Within PBE, the (100) surface of SrAg2AlSb (space group I4mm) (8.9 Å film) is found to have a workfunction of 3.13 eV.

Within r2SCAN, Ni5Pd3Ag2Cu2In4 (space group Cm) is found to have an E_f of -0.12 eV/atom.

N substituting for O (next to 2 Ta) in Pb2ZrTaO6 (space group P4/mmm) (8.33% N) was studied in PBEsol, where its near-Fermi-level density of states (DOS, window half-width ≈ 0.4 eV) equals 0.335 states/eV per atom.

The (010) surface of GaAl3PAs3 (space group Cm) (6.0 Å film) was studied in PBE, where its surface formation energy equals 0.76 J m⁻².

InS2Tl-III was studied in PBEsol (remark: doubtful: the gap is so narrow that the bands may be crossed or inverted), where its calculated bandgap equals 0.08 eV. In the lab, InS2Tl (C2/c) shows a band gap of 2.2 eV (indirect).

Within AM05, monoclinic GaInN6Sc3Y (space group Cm, monoclinic) is found to have a V/N of 11.8 Å³ per atom.

monoclinic AlGaO3 (space group Cm, monoclinic) was studied in PBEsol0, where its calculated largest energy gap near the Fermi level equals 5.494 eV and its calculated energy gap between occupied and unoccupied states equals 5.494 eV. As measured, AlGaO3 (alloy, R-3c) has a band gap of 6.45 eV (film, XPS energy-loss onset).

Within PBE, a neutral N vacancy (site 1 of 2) in AuAlC2N4 (space group C2/m) (24-atom cell) (remark: doubtful) is found to have a net spin magnetic moment per cell of 0.111 Bohr magnetons and a largest local spin magnetic moment μ_spin of 0.006 Bohr magnetons.

Within PBEsol, C substituting for N in ScInN2 (space group R-3m) (1 in 14) is found to have a substitution energy E_sub of 3.63 eV.

Within PBEsol, v_N^{0} (site 1 of 2) in beta-Ge3N4 (space group P63/m, hexagonal) (28-atom cell, N-rich) (remark: doubtful) is found to have a defect formation enthalpy ΔHf of 2.60 eV.

The (100) surface of InGaAlSb3 (space group Imm2) (8.9 Å film) was studied in PBEsol, where its mean nearest-neighbour distance equals 2.684 angstrom, its slab thickness between the outermost nuclei equals 7.318 angstrom and its smallest interatomic separation equals 2.629 angstrom.

As_Se in orthorhombic S3SeSn2 (space group Imm2, orthorhombic) (1 in 4) was studied in MACE-MPA-0+D3(BJ) (machine-learned potential), where its substitution energy E_sub equals 1.43 eV.

Within PBEsol, a monoclinic AsGa3PSb(010) slab (space group Cm, monoclinic) (6.1 Å film) is found to have a surface formation energy of 0.70 J m⁻².

Within LDA, Co (space group Fm-3m) is found to have a net magnetic moment μ of 1.56 μB per atom. As measured, it has a saturation moment per atom of 1.7 μB (fcc, approximate value).

Within vdW-DF2, the (110) surface of Mn2CoPd (space group P4/mmm) (4.1 Å film) is found to have a net magnetic moment μ of 2.32 μB per atom.

Within PBE, a (001) film of GeRh (about 10 Å thick, with Si for the outermost Ge) is found to have a near-Fermi-level density of states (DOS, window half-width ≈ 0.2 eV) of 0.539 states/eV per atom.

Al_Si in c-Si (1 in 54) was studied in PBEsol (remark: doubtful), where its net spin magnetic moment per cell equals 0.000 Bohr magnetons and its largest local spin magnetic moment μ_spin equals 0.000 Bohr magnetons.

Within PBE, a (100) film of SbSn (about 9 Å thick, with Ge for the outermost Sn) is found to have a near-Fermi-level density of states (DOS, window half-width ≈ 0.2 eV) of 0.524 states/eV per atom.

orthorhombic O5Ta2 (space group Cmmm, orthorhombic) was studied in PBE, where its lattice parameter along the a axis equals 3.871 angstrom, its lattice parameter b equals 13.15 angstrom, its unit-cell parameter c equals 3.891 angstrom, its density ρ equals 7.410 g/cc, its mean nearest-neighbour distance equals 1.949 angstrom and its smallest interatomic separation equals 1.915 angstrom. In the lab, O5Ta2 (phase not stated) shows a density of 8.24 g/cm³.

Cl substituting for Se in a sheet of MoSSe (25% Cl) was studied in LDA (remark: doubtful), where its net spin magnetic moment per cell equals 0.266 Bohr magnetons and its largest local spin magnetic moment μ_spin equals 0.090 Bohr magnetons.

rhombohedral AlGaInS6Sc (space group R3, rhombohedral) was studied in HSE06, where its calculated largest energy gap near the Fermi level equals 2.284 eV and its calculated energy gap between occupied and unoccupied states equals 2.284 eV.

F_i^{0} in tetragonal GeHfO8TiZr (space group I-4, tetragonal) (24-atom cell, from the pure elements) was studied in PBE (remark: doubtful: it includes the strain energy of another functional's geometry), where its defect formation enthalpy ΔHf equals 1.62 eV.

Within HSE06+D3(BJ), a zincblende AlSb(110) slab (6.5 Å film) is found to have a conduction band minimum below the vacuum level of 4.95 eV. Experiment gives the (110) surface of AlSb (F-43m) an electron affinity of 3.65 eV (single crystal, (110) face, photoelectric threshold minus gap).

an orthorhombic Ge4ScTa(110) slab (space group F222, orthorhombic) (6.6 Å film) was studied in PBEsol, where its near-Fermi-level density of states (DOS, window half-width ≈ 0.2 eV) equals 0.448 states/eV per atom.